Calculated properties

SevenNet-l3i5 (machine-learned potential) gives rhombohedral NiTiO3 [R32, No. 155] (remark: not the ground state) an average volume per atom of 10 Å³ per atom. Experimentally, NiTiO3 (R-3) has a volume of 10.11 Å³/atom (diffraction).